Calculated properties

alpha-tin, -1% equibiaxial strain in (111) by hybrid DFT (HSE06) => average DOS within approximately ±0.2 eV of the Fermi level 0.008 states/eV per atom
AlBN2 in Pmn21, orthorhombic, -1.5% equibiaxial strain in (001) by HSE06+BSE => Eb^exc of the direct-exciton ground state 0.383 eV, refractive index n at 589 nm with electron-hole interaction 2.186
ZnYGaSe2STe in P1, triclinic by DFT (PBEsol) => CBM effective mass 0.50 m₀
Al5NP3Sb in Cm, monoclinic by AM05 => average DOS within approximately ±0.4 eV of the Fermi level 0.081 states/eV per atom
indium aluminum telluride (InAlTe2) in Pnma, orthorhombic by DFT (PBEsol) => cell volume per atom 30.3 Å3/atom
CaZr2SO8 in Cmmm, orthorhombic by hybrid DFT (HSE06) => calculated minimum direct band gap 3.798 eV
magnesium metagermanate in P21/m, monoclinic by mBJ => calculated bandgap energy 5.57 eV [observed: MgGeO3 (Pbca): optical gap 5.68 eV (polycrystal, 295 K, diffuse reflectance)]
barium strontium lead telluride (Ba2SrPbTe4) in P2/m, monoclinic by PET-MAD-S 1.6 (machine-learned potential) => E_f -1.71 eV/atom
magnesium nickel oxide (Mg2NiO3) in Immm, orthorhombic, -0.5% uniaxial deformation along [100] by MACE-MPA-0 (machine-learned potential) => cell volume per atom 9.6 Å3/atom
Ni-Co compound NiCo3 in Pm-3m, cubic by DFT (r2SCAN) => cell volume per atom 10.7 Å3/atom
titanium palladium germanide (TiPdGe) in P63/mmc, hexagonal by SCAN+rVV10 => E_f -0.75 eV/atom
magnesium cadmium zinc selenide (Mg2CdZn2Se5) in R3m, rhombohedral by DFT (r2SCAN) => cell volume per atom 25.3 Å3/atom
silver cadmium thallium selenide (AgCd2TlSe4) in I-42m, tetragonal by PET-OMAD-S (machine-learned potential) => E_f -0.35 eV/atom
Pt-Ni-Li-Au compound Pt4Ni6LiAu in I4/mmm, tetragonal by DFT (r2SCAN) (remark: doubtful) => lowest zone-center optical phonon frequency (negative if imaginary) 67.15 cm⁻¹
Au-Ag-Zn compound Au2AgZn in Cmmm, orthorhombic by PET-OMAD-S (machine-learned potential) => bulk modulus B0 132 GPa
magnesium zinc sulfide (MgZn7S8) in P3m1, trigonal by r²SCAN+D4 => CBM effective mass 0.21 m₀
CuAu-type copper indium telluride by MS-B86bl (remark: doubtful: it includes the strain energy of another functional's geometry) => E_f -0.26 eV/atom [observed: CuInTe2 (I-42d): formation enthalpy -107.1 kJ/mol, or -0.2775 eV/atom]
sodium lanthanum thallium iodide (Na2LaTlI6) in R3, rhombohedral by DFT (PBEsol) (remark: without LO-TO splitting) => highest phonon wavenumber at q = 0 (without LO–TO splitting) 146 cm⁻¹
Zn2Cd3SSe4 in Imm2, orthorhombic, biaxially strained by +1.5% in the (001) plane, cell otherwise fixed by hybrid DFT (HSE06) (remark: without LO-TO splitting) => highest phonon wavenumber at q = 0 (without LO–TO splitting) 271 cm⁻¹
zirconium tin oxide (ZrSnO4) in I-4m2, tetragonal by DFT (PBEsol) => calculated bandgap energy 3.27 eV
CaPbHfZrO6 in Cm, monoclinic by r²SCAN+rVV10 => orientationally averaged effective hole mass (harmonic average) 1.758 m₀
barium gold silicide (BaAuSi3) in I4mm, tetragonal by DFT-LDA => E_f -0.49 eV/atom
InAl3P2Sb2 in Cmm2, orthorhombic by DFT (r2SCAN) => E_f -0.38 eV/atom
infinite-layer CaCuO2, +0.75% uniaxial deformation along [110] by rMS-RPBEl => average DOS within approximately ±0.2 eV of the Fermi level 0.177 states/eV per atom, average band velocity magnitude at EF 6.780 10⁵ m/s, energy difference ΔE with respect to the unstrained lattice 0.446 meV atom⁻¹, stress along the uniaxial loading direction (positive for tension) 2.118 GPa
SrCuSeF in P4/nmm, tetragonal, -2% uniaxial deformation along [110] by DFT (r2SCAN) => cell volume per atom 18.0 Å3/atom [observed: unstrained SrCuSeF (P4/nmm): volume 18.25 Å³/atom (diffraction)]
Be2Si2PSb3 in C2 by DFT (PBEsol) => bulk modulus B0 69 GPa
palladium platinum fluoride (PdPtF6) in R-3, rhombohedral, +1% uniaxial deformation along [0001] by DFT (r2SCAN) => calculated bandgap energy 0.00 eV
BeHgS2 in P-4m2 by DFT-LDA => C13 70.41 GPa, C33 127.1 GPa, C44 42.09 GPa, Poisson's ratio (Voigt–Reuss–Hill average) 0.327, longitudinal acoustic velocity (polycrystalline average) 4.521 km/s, polycrystalline shear wave velocity 2.295 km/s
silver indium ruthenium hydride (AgInRuH6) in P312, trigonal by optB88-vdW => cell volume per atom 10.3 Å3/atom
KICl in Cm, monoclinic by DFT (r2SCAN) => cell volume per atom 41.0 Å3/atom
lanthanum yttrium tantalum oxide (LaYTa2O8) in P2, monoclinic, biaxially strained by +2.4% in the (001) plane, cell otherwise fixed by hybrid DFT (HSE06) => calculated minimum direct band gap 5.781 eV
KRbLi2ZrTe4 in P2, monoclinic by SevenNet-l3i5 (machine-learned potential) => lowest zone-center optical phonon frequency (negative if imaginary) 30.06 cm⁻¹